Computed values

(100) AgYTe2 surface (P-421m), 10.4 Å thin film
functional: HSE06@PBE
computed minimum vertical band gap: 1.295 eV

ZnTe, (110) film, about 9 Å thick, with S for the outermost Te
functional: PBE
average nearest-neighbor distance ⟨d_NN⟩: 2.427 angstrom
thickness t measured between outermost atomic centres: 6.049 angstrom
nearest-neighbor distance between a substituted site and the rest of the film: 2.325 angstrom

Ni7Zr2Hf2Ge6 (Fmmm)
functional: r2SCAN
remark: doubtful: it includes the strain energy of another functional's geometry
heat of formation: -0.61 eV atom⁻¹

chromium thiophosphate (C2/m), 2D form, 1L nanosheet
functional: SevenNet-0 (machine-learned potential)
remark: doubtful: it includes the strain energy of another functional's geometry
heat of formation: -0.46 eV atom⁻¹

ordered K2Se0.5Te0.5 (R-3m)
functional: PBEsol
heat of formation: -1.04 eV atom⁻¹

Au3K3Sb2 (R-3m), Se substitutional on Sb, 1 out of 8
functional: PBE
computed maximum gap around the Fermi energy: 0.916 eV
computed energy gap between occupied and unoccupied states: 0.000 eV

TeSe5 (P1), neutral Te-site vacancy, Te-rich environment, 30 atoms per supercell
functional: PBE
energy of formation: 1.28 eV

Ru3Rh2NiAl6 (C2/m), neutral Ru vacancy (14-fold site), 24-atom cell
functional: AM05
average DOS within approximately ±0.4 eV of the Fermi level: 0.322 states/eV per atom

(001) Al4Mg surface (C2/m), 18.7 Å thin film
functional: PBEsol
work function: 4.29 eV

orthorhombic mercuric oxide, Cu substitutional on Hg, 1 out of 16
functional: r²SCAN+D3(BJ)
cell parameter a: 6.630 angstrom
cell length b: 5.416 angstrom
unit-cell edge length c: 3.522 angstrom
average bond length at the dopant site (2 nearest neighbors): 1.890 angstrom
atomic volume change ΔΩ/Ω_0: -2.743 %

AlGa2N3 (Immm)
functional: PBEsol
cell parameter a: 2.947 angstrom
cell length b: 4.166 angstrom
unit-cell edge length c: 8.844 angstrom
calculated density: 6.375 g/cm3
average nearest-neighbor distance ⟨d_NN⟩: 2.066 angstrom
shortest interatomic distance d_min: 2.049 angstrom

ordered Sn0.2Si0.8C (I-4), neutral Si-site vacancy, 30 atoms per supercell
functional: PBEsol
remark: doubtful
largest local magnetic moment (spin contribution): 0.201 μ_B

FeTeSe (Pmn21)
functional: PBEsol
heat of formation: -0.34 eV atom⁻¹

ReMoNb2S8 (Pmm2), neutral Mo on the Nb site (site 1 of 2), 24-atom cell, μ_i = μ_i(pure element)
functional: r²SCAN+rVV10
remark: doubtful: it includes the strain energy of another functional's geometry
energy of formation: 0.55 eV

(010) AlGaInBSb4 surface (Cm), 8.5 Å thin film
functional: r2SCAN
IP: 5.00 eV

cesium dihydrogen arsenate (P21/m)
functional: r2SCAN
cell volume per atom: 15.6 Å³/atom
experimental value: CsH2AsO4 (Fdd2): volume 15.72 Å³/atom (diffraction)